DFT results

Y3BiO7 in Cmcm by r2SCAN => volume 14 Å3/atom
Ba2Sc2P2C in I4/mmm by SevenNet-l3i5 (machine-learned potential) (remark: doubtful: it relaxed to a cell whose proportions differ from the given one's by over 8%) => C44 35.81 GPa, Poisson's ratio (Hill) 0.212, polycrystalline longitudinal sound velocity 4.750 km/s, transverse sound velocity vt of the polycrystalline aggregate 2.873 km/s, Debye characteristic temperature from elastic data 316.2 K
LaCoAl4Ge2 in R-3m by r2SCAN => mass per unit volume 4.826 g/cc, avg. NN distance rNN 2.536 Å, a-axis length 4.097 Å, lattice parameter c 32.02 Å, mean Co-site bond distance (CN = 8) 2.447 Å
Ti2RhPtSi2 in P-6m2, on the lattice of Ti2RhPtGa2 by r2SCAN (remark: without LO-TO splitting) => ω_max(Γ) 301 cm^-1
Mo2N in P-31m by HSE06 => volume 12 Å3/atom; vs measured: Mo2N (I41/amd): volume = 11.76 Å³/atom (diffraction)
SrMgIn2 in Fm-3m by SOGGA11 => C11 43.17 GPa, C12 20.98 GPa, C44 -3.58 GPa
CdZn4Se4Te in R3m by SOGGA => volume 24 Å3/atom
Ti5MoSi2 in P-4m2 by OFR2 => DOS within ~0.2 eV of EF 1.382 states/eV per atom
CuSn3O4 in Pmm2 by rVV10 => lowest Γ-point phonon frequency excluding acoustic modes (imaginary reported as negative) 78.79 cm^-1
Ni5Al3 in Cmmm, -1% biaxial strain in the (100) plane by r2SCAN => lowest Γ-point phonon frequency excluding acoustic modes (imaginary reported as negative) 133.1 cm^-1
Ti4NiPd in P4/mmm by PET-OMat-S (machine-learned potential) (remark: without LO-TO splitting) => ω_max(Γ) 305 cm^-1
La2Ru4ZnGe3 in P-4m2 by r2SCAN+SOC => E_f -0.5 eV/atom
NaAg2ScCl6 in R-3, -2% uniaxial strain along [1-100] by DD-r2SCANH => calculated band-gap energy 6.0 eV
NaSr2AgCl6 in R3 by PET-OMAD-S (machine-learned potential) => shear modulus (VRH average) 6.45 GPa, polycrystalline Young's modulus (Hill) 17.95 GPa, C11 37.50 GPa, C12 26.83 GPa, C13 22.89 GPa, C33 30.02 GPa
CaAg2SiS4 in I222 by HSE06 => calculated direct band gap 2.043 eV
PtAg3 in Pm-3m, -1% uniaxial strain along [001] by vdW-DF2 (remark: without LO-TO splitting) => ω_max(Γ) 143 cm^-1
CaMgZn2Ga in I-4m2 by HSE06 => calculated band-gap energy 0.0 eV
CoNiHg2 in P4/mmm by rev-vdW-DF2 => DOS within ~0.4 eV of EF 1.171 states/eV per atom, spin polarization around the Fermi energy -43.46 %, maximum local spin moment 1.080 μB
Ta4Mn in I4/m by PBEsol (remark: without LO-TO splitting) => ω_max(Γ) 229 cm^-1
PtPdSe4 in C2/m, +1.5% biaxial strain in the (100) plane by HSE06+D3(BJ) => volume 19 Å3/atom
CaMn2As2 in P-3m1, +3% biaxial strain in the (0001) plane by r2SCAN+SOC (remark: not the ground state) => magnetization M 2.0 μ_B/atom
In2Al2N3As in Pmm2 by HSE06 => DOS within ~0.2 eV of EF 0.089 states/eV per atom
B2Al2NP3 in C2 by PBEsol => shear modulus (VRH average) 85.53 GPa, polycrystalline Young's modulus (Hill) 213.9 GPa, Poisson's ratio (Hill) 0.250, Vickers hardness predicted by an empirical model 12.92 GPa, polycrystalline longitudinal sound velocity 9.455 km/s, transverse sound velocity vt of the polycrystalline aggregate 5.457 km/s
Hf4Ni4AlGaSb2 in I-4 by SevenNet-l3i5 (machine-learned potential) => volume 18 Å3/atom
Sr3Fe2O5 in Immm, at 2 GPa by r2SCAN+rVV10 => DOS within ~0.2 eV of EF 0.216 states/eV per atom, spin polarization around the Fermi energy -64.13 %, maximum local spin moment 3.228 μB; vs measured: Sr3Fe2O5 (Immm): ordered moment = 2.76 μB (for Fe, at 1.4 K, by neutron diffraction, on a powder)
Rh3CoGa2 in P2/m by HSE06 => DOS within ~0.2 eV of EF 0.164 states/eV per atom, spin polarization around the Fermi energy -24.50 %, maximum local spin moment 2.508 μB
Hf3Ta3Sn2 in R32 by optB88-vdW => volume 20 Å3/atom
LaYPt2 in Amm2, +0.8% biaxial strain in the (001) plane by HSE06 => volume 24 Å3/atom
NaLi2BrI2 in I4/mmm, at 1 GPa by r2SCAN+D3(BJ) => lowest Γ-point phonon frequency excluding acoustic modes (imaginary reported as negative) 50.56 cm^-1, average high-frequency dielectric constant 3.554, polarization-averaged long-wavelength refractive index 1.885, birefringence Δn (ne − no) -0.021
InGa3P2As2 in Amm2 by HSE06 => calculated band-gap energy 1.3 eV
CsZnBiF6 in P312, -1.5% biaxial strain in the (10-10) plane, other dimensions held by r2SCANh => calculated direct band gap 6.048 eV
Cs2PdH6 in Fm-3m by PBEsol (remark: without LO-TO splitting) => ω_max(Γ) 1946 cm^-1